Simulation summary

At the GGA-PBEsol level, TaN in I4₁md shows a V/N of 10.6 A^3/atom. Experimentally, TaN (P6/mmm) has a volume of 11.28 Å³/atom (diffraction).
At the GGA-PBEsol level, cubic SrRuO₃ in Pm3̄m shows a V/N of 11.9 A^3/atom. Experiment gives SrRuO3 (Pnma) a volume of 12.08 Å³/atom (diffraction).
At the PET-OMat-S+D3(BJ) (machine-learned potential) level, Mo4Te3S5 in Cm (-1.5% biaxial strain in the (100) plane) shows a V/N of 19.5 A^3/atom.
At the GGA-PBE level, In2AsSb in R3m (+1% uniaxial strain along [1-100]) shows a V/N of 33.5 A^3/atom.
According to PBE+U, CaNi₂Cr₂O₈ in P1 has a V/N of 12.1 A^3/atom.
According to MACE-MPA-0+D3(BJ) (machine-learned potential), Zn₂NBr in Pnma has a V/N of 18.1 A^3/atom.
According to r²SCAN, In2AsN in P-4m2 has a V/N of 21.4 A^3/atom.
At the GGA-PBEsol level, ScInO3 in Cc shows a V/N of 11.8 A^3/atom.
According to GGA-PBEsol, Al₂PAs in R3m ((0001) in-plane biaxial strain of -1.2%) has a V/N of 21.3 A^3/atom.
At the GGA-PBE level, Si₃C₂Ge in Imm2 ((001) in-plane biaxial strain of -2%) shows a V/N of 13.1 A^3/atom.
According to GGA-PBEsol, Hf₃Nb₃C₄ in P3m1 (at p = 8 GPa) has a V/N of 13.3 A^3/atom.
According to GGA-PBEsol, moissanite-6H (SiC) ((0001) in-plane biaxial strain of +4.5%) has a V/N of 11.2 A^3/atom. In the lab, unstrained SiC (6-layer polytype, P63mc) shows a volume of 10.36 Å³/atom (diffraction).